Computed values

orthorhombic MgCd2Hg2Te5 (Imm2)
functional: GGA-PBEsol
volume per atom: 34.2 Å³ per atom

Ce2SnO (P4/nmm)
functional: SevenNet-0 (machine-learned potential)
volume per atom: 24.2 Å³ per atom

orthorhombic Cs3H2F (Immm)
functional: GGA-PBEsol
volume per atom: 28.9 Å³ per atom

orthorhombic TaFeN4 (P21212)
functional: GGA-PBEsol
volume per atom: 8.8 Å³ per atom

tetragonal VCuGa2 (P4/mmm)
functional: PET-OMat-S (machine-learned potential)
volume per atom: 13.7 Å³ per atom

Pb4SSe2Te (P4mm)
functional: PET-MAD-S 1.6 (machine-learned potential)
volume per atom: 30.7 Å³ per atom

triclinic HfTa2AlC4 (P-1)
functional: r²SCAN
volume per atom: 11.1 Å³ per atom

trigonal CsInBiH (P3m1), biaxial ε_∥ = -2%, (0001) plane
functional: HSE
volume per atom: 33.0 Å³ per atom

rhombohedral AgTlO2 (R-3m), biaxial ε_∥ = +2.4%, (11-20) plane
functional: GGA-PBEsol
volume per atom: 16.5 Å³ per atom

tetragonal TaMo8 (I4/mmm)
functional: r²SCAN
volume per atom: 15.9 Å³ per atom

monoclinic Sr3Ga2As4 (C2/c), biaxial ε_∥ = -1.6%, (100) plane
functional: r²SCAN
volume per atom: 26.5 Å³ per atom

rhombohedral P4Te3 (R-3m)
functional: SevenNet-l3i5 (machine-learned potential)
remark: doubtful: it relaxed to a cell whose proportions differ from the given one's by over 8%
volume per atom: 25.1 Å³ per atom

hexagonal TiCrP (P-62m)
functional: PET-OMat-S (machine-learned potential)
volume per atom: 12.8 Å³ per atom
measured: volume = 12.96 Å³/atom (diffraction)

PbO (P63mc)
functional: DFT-LDA
volume per atom: 19.8 Å³ per atom
measured: PbO (P4/nmm): volume = 19.84 Å³/atom (diffraction)

rhombohedral ScZrP2 (R-3m), uniaxial strain ε = -1.2% along [0001]
functional: SG4
volume per atom: 17.8 Å³ per atom

rhombohedral Cs3Rb2AuBiSb (R3m)
functional: MS0
volume per atom: 45.1 Å³ per atom

trigonal AgCu5 (P-3m1)
functional: r²SCAN
volume per atom: 12.6 Å³ per atom

monoclinic CuAl6 (C2/m), external pressure of 15 GPa
functional: r²SCAN
volume per atom: 13.5 Å³ per atom

trigonal GaAl3B2N6 (P3m1)
functional: r²SCAN
volume per atom: 9.1 Å³ per atom

andalusite (Al2SiO5), external pressure of 4 GPa
functional: rigid-ion Morse (force field)
volume per atom: 10.3 Å³ per atom
measured: Al2SiO5 (Pnnm) at ambient pressure: volume = 10.71 Å³/atom (295 K, diffraction)

orthorhombic Fe3PtPd2Ni2 (Amm2), biaxial ε_∥ = +1%, (010) plane
functional: PET-OMat-S (machine-learned potential)
volume per atom: 13.3 Å³ per atom

Ta2MoPd9 (P4/mmm), +3.6% biaxial strain in the (001) plane
functional: EAM (force field)
volume per atom: 15.6 Å³ per atom

BaLaNiSbO6 (Cm), at 2 GPa
functional: GGA-PBEsol
volume per atom: 12.7 Å³ per atom

cubic FeH3 (Pm-3m)
functional: MACE-MPA-0 (machine-learned potential)
volume per atom: 4.5 Å³ per atom

Pd2AgCu3 (Fddd)
functional: r²SCAN
volume per atom: 13.6 Å³ per atom

C21H12OS2 (P2/c)
functional: HSE06+D3(BJ)
volume per atom: 10.5 Å³ per atom
measured: volume = 10.89 Å³/atom (293 K, diffraction)

tetragonal Hf3Mn2Pd (P4/mmm)
functional: SevenNet-0 (machine-learned potential)
volume per atom: 16.6 Å³ per atom

orthorhombic TaSiC2 (Pmm2)
functional: MS2
volume per atom: 11.4 Å³ per atom

C38H40Cl6N6O2S2 (P-1)
functional: rVV10
volume per atom: 10.6 Å³ per atom
measured: volume = 11.05 Å³/atom (173 K, diffraction)

tetragonal Rh8Au (I4/mmm), biaxial ε_∥ = -1%, (001) plane
functional: GGA-PBEsol
volume per atom: 13.9 Å³ per atom

monoclinic SnGe2SSe5 (Cm), biaxial ε_∥ = +0.8%, (001) plane
functional: PET-OMat-S+D3(BJ) (machine-learned potential)
volume per atom: 23.2 Å³ per atom

tetragonal CaAgTeF (P4/nmm), uniaxial strain ε = -1% along [001]
functional: r²SCAN
volume per atom: 20.8 Å³ per atom